How well do first-principles methods describe YbPb3 (Pm-3m)?

Lattice constant a: calculated: DFT (r2SCAN) 4.868 Å | experiment: 4.867 Å (diffraction)
Volume: calculated: PET-OMat-S (machine-learned potential) 29.09 Å³/atom; DFT (PBEsol) 27.88 Å³/atom; DFT (r2SCAN) 28.81 Å³/atom | experiment: 28.82 Å³/atom (diffraction)
Formation energy: calculated: DFT (r2SCAN) -0.413 eV/atom | experiment: -35.37 kcal/mol, or -0.3834 eV/atom (formation enthalpy, AuCu3 type, 298 K, DTA); -154 kJ/mol, or -0.399 eV/atom (formation enthalpy, 300 K, calorimetry); -152.4 kJ/mol, or -0.3949 eV/atom (formation enthalpy, 298 K, Knudsen effusion mass spectrometry)